Computed values

| compound | theory | B<sub>0</sub> [GPa] | experiment |
|---|---|---|---|
| orthorhombic Mo<sub>2</sub>C | r2SCAN meta-GGA | 308 | bulk modulus 307 GPa (by high-pressure x-ray diffraction) |